DFT results

* TaPb₂ScO₆ (Pmm2): MACE-MPA-0 (machine-learned potential) enthalpy of formation -2.5 eV atom⁻¹
* BaSiSb2 (P3m1): SCAN (remark: doubtful: it includes the strain energy of another functional's geometry) enthalpy of formation 0.1 eV atom⁻¹
* VTaZrSi₆ (P2), -0.75% [010] uniaxial strain: PET-MAD-S 1.6 (machine-learned potential) strain energy 0.896 meV/atom, longitudinal stress in uniaxial tension (+) or compression (−) -2.656 GPa
* lead zirconium oxide (Amm2): DFT-LDA cell volume per atom 14 A^3/atom [experiment: volume 14.36 Å³/atom (diffraction)]
* BiScO₄ (I-4): SevenNet-l3i5+D3(BJ) (machine-learned potential) bulk modulus K 10 GPa
* CoH3 (R-3c): DFT (PBE) enthalpy of formation 0.3 eV atom⁻¹
* elemental silver: r2SCAN meta-GGA Fermi-surface average of vF 14.68 10⁵ m/s, isotropic shear modulus μ (Hill approximation) 30.04 GPa, VRH Young's modulus 82.19 GPa, elastic modulus C11 125.0 GPa, elastic modulus C12 93.19 GPa, elastic modulus C44 45.89 GPa [experiment: shear modulus 29 GPa (fcc), Young's modulus 75.8 GPa (fcc), C11 124 GPa (fcc, 298 K), C12 90 GPa (fcc, single crystal), C44 46.1 GPa (A1, single crystal, 298 K, adiabatic)]
* lanthanum lutetium oxide (C2/m), +1.5% axial strain along [010] at fixed cross-section: DFT (PBE) strain energy 1.832 meV/atom, longitudinal stress in uniaxial tension (+) or compression (−) 2.911 GPa
* TiWC₂ (P-6m2): LDA (VWN) DOS near EF (about ±0.2 eV) 0.369 states/eV per atom, Fermi-surface average of vF 6.087 10⁵ m/s
* B2 RuAl (Pm-3m): DFT (PBEsol) enthalpy of formation -0.6 eV atom⁻¹ [experiment: formation enthalpy -120 kJ/mol]
* PZT 50/50 (P4mm): PBE+U (remark: doubtful: it includes the strain energy of another functional's geometry) ΔE relative to Pmm2 -6.83 meV/atom
* Ge₂SSe, 2D sheet, isotropic in-plane strain of +4.8%: HSE06@PBE electron affinity (EA) 3.4 eV
* ZrHf₃Se₈ (P-1): DFT-LDA electron band mass 0.44 m₀
* InScAl2N4 (P3m1): DFT (PBE) lowest zone-center optical phonon frequency (negative if imaginary) 84.94 cm-1, direction-averaged optical dielectric constant 5.862
* Ga₄InP₂As₃ (R3m): revPBE+D3(BJ) cell volume per atom 23 A^3/atom
* Ni₄GeSi (C2/m): PET-OMat-S (machine-learned potential) (remark: doubtful) enthalpy of formation -0.3 eV atom⁻¹
* WTiCs₂Cl₆ (P-3m1): PET-MAD-S 1.6 (machine-learned potential) enthalpy of formation -1.5 eV atom⁻¹
* ZrHf₃Si₄S₄ (I4mm), (100) plane strained biaxially by +1.6%, remaining dimensions unchanged: DFT (PBE) average in-plane stress (tensile positive) 4.368 GPa
* metatelluric acid (P2₁2₁2₁), at the lattice parameters of H₂SeO₄: rev-vdW-DF2 (remark: doubtful) directionally averaged hole effective mass (harmonic mean) 5.721 m₀
* wurtzite cadmium selenide (P6₃mc), (0001) plane strained biaxially by +2.4%, remaining dimensions unchanged: DFT (PBE) calculated Eg 0.4 eV [experiment: unstrained CdSe (α, P63mc): band gap 1.74 eV (298 K)]
* FePt (Pm-3m): DFT (PBE) (remark: not the ground state) cell volume per atom 14 A^3/atom [experiment: FePt (P4/mmm): volume 13.80 Å³/atom (diffraction)]
* B2 ZrRu (Pm-3m): AM05 DOS near EF (about ±0.2 eV) 0.304 states/eV per atom, Fermi-surface average of vF 6.971 10⁵ m/s
* ZnMg₃O₄ (R3m): DFT (PBE) calculated minimum vertical band gap 2.322 eV
* silicon dioxide (I4₁/amd), under an applied pressure of 8 GPa: rigid-ion Morse (force field) (remark: doubtful: it includes the strain energy of another functional's geometry) ΔH relative to Ibam -549.4 meV/atom
* Mo₂WNbSe₈ (P-6m2), +1.5% [1-100] uniaxial strain: TPSS DOS near EF (about ±0.4 eV) 0.228 states/eV per atom
* Ti₂RuBiO₆ (R3): SCAN DOS near EF (about ±0.2 eV) 0.286 states/eV per atom
* rutile TiO2 (P42/mnm), +1% uniaxial strain along [001]: DFT (PBEsol) calculated Eg 1.8 eV [experiment: unstrained TiO2 (rutile, P42/mnm): band gap 3.0 eV]
* In₄S₃Se₃ (P2/m), (001) plane strained biaxially by +3%, remaining dimensions unchanged: HSE06+D3(BJ)-ATM calculated minimum vertical band gap 1.041 eV
* tin(IV) nitride (I-43d): r2SCAN+rVV10 electron band mass 0.10 m₀
* cubic aluminum nitride (F-43m): DFT (PBEsol) cell volume per atom 11 A^3/atom [experiment: AlN (P63mc): volume 10.43 Å³/atom (diffraction)]
* Co3PdSi4 (R3), +2% biaxial strain in the (10-10) plane: PET-OMat-S (machine-learned potential) cell volume per atom 12 A^3/atom
* CoAgCu (P3m1): EAM (force field) cell volume per atom 14 A^3/atom